Q: What does DFT-LDA give for hexagonal AlTa4GeC2 [#187]?
A: The theoretical energy gap is 0.0 eV.

Task: estimate the MACE-MPA-0 (machine-learned potential) result for hexagonal Mg2RbCsCl6 [#187] (biaxially strained by -1% in the (0001) plane).
Answer: strain energy 0.571 meV/atom and mean in-plane normal stress in the tension-positive convention -0.324 GPa

Task: estimate the GGA-PBE result for rhombohedral BiScO3 [#155].
Answer: direction-averaged hole mass m_h (harmonic mean) 0.821 m_e

Q: What does GGA-PBEsol give for W3Mo3Co7 [R3m] (+1% uniaxial strain along [0001])?
A: The atomic volume is 12 Å3/atom.

Q: What does GGA-PBE give for GeSi7 [R3m]?
A: The direction-averaged hole mass m_h (harmonic mean) is 0.205 m_e.

Q: What does r²SCAN give for TiVO4 [Pnc2] (-3% uniaxial strain along [001], other dimensions held)?
A: The magnetic moment per atom is 0.2 μ_B/atom.

Q: What does GGA-PBE give for rhombohedral yttrium orthoaluminate [#167] (biaxially strained by +2% in the (0001) plane)?
A: The a-axis length is 5.405 Å, the cell length c is 12.62 Å, the crystal density is 5.112 g/cm3, the average nearest-neighbor distance ⟨d_NN⟩ is 1.999 Å, the minimum first-shell distance around Y is 2.270 Å and the d_max from Y to its first coordination shell is 2.270 Å.
When unstrained YAlO3 (Pnma) is measured, the density is 5.37 g/cm³ (298 K, Ce-activated).

Q: What does r2SCAN+SOC give for LuIn3 [Pm-3m]?
A: The bulk modulus B_0 is 62 GPa.

Q: What does DFT-LDA give for Ni2In-type InCu2 (remark: doubtful: it includes the strain energy of another functional's geometry)?
A: The heat of formation is 0.1 eV per atom.
In experiments on it, the formation enthalpy is -24 kJ/mol (η).

Q: What does GGA-PBEsol give for rhombohedral Bi2Co2Cu3Ag [#160] (in the AgCu3Co2Sn2 lattice)?
A: The magnetic moment per atom is 0.1 μ_B/atom.

Q: What does mBJ give for orthorhombic lithium indium oxide [#65]?
A: The theoretical energy gap is 3.2 eV.
Experimentally, LiInO2 (tetragonal, I41/amd) has a band gap of 4.0 eV (powder, UV-vis diffuse reflectance).

Q: What does GGA-PBE give for CoNiGeSi [Pmn21] (remark: doubtful: it includes the strain energy of another functional's geometry)?
A: The heat of formation is -0.4 eV per atom.